First-principles data

Formula & Symmetry & System & Functional & Remark & Result & experiment \\
\hline
Co$_3$ZnSi$_5$ & P3m1, #156 & (11$\bar{2}$0)-oriented surface, 7.6 Å film & DFT (PBE) & - & surface energy per unit area 1.54 J/m^2 & - \\
Ti$_2$CoCu & P2$_1$/m, #11 & (010)-oriented surface, 4.5 Å film & r2SCAN meta-GGA & doubtful: it includes the strain energy of another functional's geometry & surface energy per unit area 2.26 J/m^2 & - \\
YAlO3 & R3 & P substituting for O (next to 2 Al), 16.7% P & DFT (PBE) & - & unit cell dimension a 5.339 Å; lattice parameter c 16.60 Å; average nearest-neighbor distance at the 2-coordinate dopant site 2.640 Å; relative change in mean atomic volume 9.523 % & - \\
SbAs & R3m & - & DFT-LDA & doubtful: the cell and its end members may not have kept one structure & alloy formation energy referenced to the R$\bar{3}$m phases of antimony and arsenic -11.93 meV atom⁻¹ & - \\
rock-salt TaC & Fm$\bar{3}$m, #225 & - & MACE-MPA-0 (machine-learned potential) & - & VRH shear modulus G 213.8 GPa; isotropic Young's modulus in the Voigt–Reuss–Hill (VRH) scheme 541.2 GPa; elastic tensor component C$_{11}$ 746.0 GPa; elastic tensor component C$_{12}$ 204.4 GPa; elastic tensor component C$_{44}$ 182.5 GPa; ν (Hill average) 0.266 & shear modulus 216 GPa (room-temperature experiment of Brown et al. 1966), Young's modulus 560 GPa, C11 595 GPa (B1, single crystal, ultrasonics), C12 150 GPa (B1, single crystal, neutron data), C44 190 GPa (B1, single crystal, neutron data), Poisson's ratio 0.24 (298 K) \\
La$_3$YO$_6$ & P3m1, #156 & neutral oxygen vacancy (V$_{\mathrm{O}}$) (site 3 of 6), 30-atom cell & DFT (PBE) & - & avg. 1NN radial relaxation around the defect (+ outward, − inward) 0.023 Å; maximum host-atom displacement 0.085 Å & - \\
MoW2Re & Ama2 & - & rSCAN & doubtful: it includes the strain energy of another functional's geometry & E$_{form}$ 0.03 eV atom⁻¹ & - \\
CoTe2 & Pnnm & - & DFT (PBEsol) & - & near-Fermi-level density of states (DOS, window half-width ≈ 0.2 eV) 0.855 states/eV per atom & - \\